{"formula": "Ba2In2O5", "sg": "Pbam", "xc": "DFT-HSE06", "calculated direct band gap [eV]": 2.73, "ρ [g/cm³]": 6.61, "energy above the convex hull of competing phases [meV/atom]": 26, "experimental value": "Ba2In2O5 (Ima2): optical gap 2.94 eV (at an unstated temperature, by diffuse reflectance spectroscopy, on a polycrystal)"}
{"formula": "HoGa intermetallic", "sg": "No. 221", "case": "(110) face", "xc": "DFT-r2SCAN", "surface formation energy [J m⁻²]": 1.0}
{"formula": "Ca₂AgSbO₆", "sg": "No. 11", "xc": "DFT-r2SCAN", "G [GPa]": 56, "Young's modulus (Y) [GPa]": 145}
{"formula": "BaMg2O3", "sg": "P-3m1", "xc": "DFT-r2SCAN", "calculated band gap [eV]": 1.9}
{"formula": "D03 Fe₃Co", "case": "Ni at infinite dilution", "xc": "DFT-r2SCAN", "solution enthalpy ΔH_sol of nickel [eV]": -0.36, "solution energy of Ni at the solubility limit [eV]": -0.13, "volume change per Ni solute atom [Å³]": 0.3}
{"formula": "AgAu₅Al intermetallic", "sg": "No. 123", "case": "(001) face", "xc": "RPA, on RPBE's structures", "CO adsorption energy (RPA) [eV]": -0.31}
{"formula": "BaTa2O6", "sg": "Pbam", "case": "(010) surface", "xc": "DFT-r2SCAN", "adsorption energy of NH₃ calculated with the r²SCAN functional [eV]": -0.87}
{"formula": "RuIr3", "sg": "I4/mmm", "xc": "DFT-r2SCAN", "formation energy [eV atom⁻¹]": 0.0}
{"formula": "stannite Cu₂CdSnTe₄(001) surface", "xc": "the study of adsorption in BEEF-vdW (on RPBE's structures)", "standard deviation of the hydrogen adsorption energy over the BEEF-vdW ensemble [eV]": 0.17, "standard deviation of the sulfur adsorption energy over the BEEF-vdW ensemble [eV]": 0.09, "BEEF-vdW ensemble standard deviation of E_ads(H) − E_ads(S) [eV]": 0.11}
{"formula": "Zr₃BN(011) surface", "sg": "No. 63", "xc": "DFT-r2SCAN", "surface formation energy [J m⁻²]": 2.0}
{"formula": "Fe₃In intermetallic", "sg": "No. 221", "case": "(110) face", "xc": "DFT-r2SCAN", "WF [eV]": 4.2}
{"formula": "SiTe", "sg": "No. 36", "xc": "r2SCAN+rVV10", "average volume per atom [Å3/atom]": 29}
{"formula": "Sc4C3", "sg": "I-43d", "xc": "r2SCAN+rVV10", "bulk modulus K [GPa]": 122, "experimental value": "bulk modulus 157 GPa"}
{"formula": "Cd₂SiO₄(111) surface", "sg": "No. 70", "xc": "DFT-r2SCAN", "electron affinity χ from a semilocal functional [eV]": 3.44, "VBM depth below vacuum (semi-local functional) [eV]": 5.62}
{"formula": "tetragonal spinel LiZnNbO4", "sg": "P4322", "xc": "r2SCAN+rVV10", "formation energy [eV atom⁻¹]": -2.5}
{"formula": "AuGeAs", "sg": "No. 5", "xc": "DFT-r2SCAN", "formation energy [eV atom⁻¹]": -0.1}
{"formula": "mercury cadmium tin selenide Hg₇Cd₂₄SnSe₃₂", "sg": "No. 215", "xc": "DFT-HSE06", "calculated band gap [eV]": 0.4}
{"formula": "cubic perovskite BaSnO₃", "xc": "QSGW with the vertex", "vertex-corrected QSGW band gap [eV]": 3.82, "Eg^dir (QSGW + vertex) [eV]": 4.21, "experimental value": "band gap 3.1 eV (perovskite), smallest direct gap 3.1 eV (cubic perovskite, single crystal, optical transmission)"}
{"formula": "CuTaF6", "sg": "R-3", "xc": "DFT-HSE06", "calculated band gap [eV]": 2.7}
{"formula": "h-ZrRuP", "sg": "No. 189", "xc": "DFT-r2SCAN", "G [GPa]": 96, "Young's modulus (Y) [GPa]": 251}
{"formula": "CaNbO4", "sg": "P-1", "xc": "DFT-r2SCAN", "ρ [g/cm³]": 3.86, "energy above the convex hull of competing phases [meV/atom]": 67, "energy of cohesion [eV atom⁻¹]": 6.16}
{"formula": "silver zinc gallium telluride AgZnGaTe₃", "sg": "No. 122", "xc": "DFT-r2SCAN", "average volume per atom [Å3/atom]": 30}
{"formula": "lutetium manganese phosphide Lu₂Mn₁₂P₇", "sg": "No. 174", "case": "(101̄0) face", "xc": "DFT-r2SCAN", "remark": "on the Mn2P side of (10−10), with the saddle 0.29 eV below the gas", "dissociative adsorption barrier of gas-phase H₂ (r2SCAN) [eV]": 0}
{"formula": "α-W", "case": "Pb at infinite dilution", "xc": "DFT-r2SCAN", "enthalpy of solution of Pb substituting for W [eV]": 3.54, "heat of solution of lead on the tungsten sublattice at the solubility limit [eV]": 3.54, "relaxation volume of Pb on the W site [Å³]": 5.7}
{"formula": "α-quartz GeO₂", "sg": "No. 154", "xc": "DD-r2SCANH with spin-orbit coupling", "DD-r²SCANH Eg(min. direct) − Eg(fundamental) [eV]": 0.06}
{"formula": "Sm₂Ir₂Cd intermetallic", "sg": "No. 71", "case": "(001) face", "xc": "DFT-r2SCAN", "WF [eV]": 2.5}
{"formula": "calcium bismuth chromium oxide CaBiCrO₅", "sg": "No. 61", "xc": "r2SCAN+U", "G [GPa]": 37, "Young's modulus (Y) [GPa]": 95}
{"formula": "titanium tantalum carbide TiTa₂C₃", "sg": "No. 71", "case": "(105) face", "xc": "DFT-PBEsol", "surface formation energy [J m⁻²]": 2.4}
{"formula": "Pt₅ZnAl₂ intermetallic", "sg": "No. 65", "case": "(111) face", "xc": "learned potential, on a structure that it relaxed and DFT didn't", "MLIP adsorption energy of CO at the MLIP-relaxed geometry, without DFT relaxation [eV]": -1.57}
{"formula": "normal spinel Mg2SnO4", "sg": "Fd-3m", "xc": "derived from a search for surface states (r2SCAN)", "remark": "may differ on a face or cut of like energy; a learned potential puts a cut that couldn't be used 0.15 J/m² lower", "fraction of the bulk semilocal band gap retained at the surface [%]": 50}
{"formula": "ordered In₁.₈₇₅Ga₀.₁₂₅TeS₂", "sg": "No. 8", "xc": "HSEsol", "average volume per atom [Å3/atom]": 31}
{"formula": "BiSbTe₃", "sg": "No. 160", "xc": "r2SCAN+rVV10", "minimum anti-site pair energy [eV]": -0.03}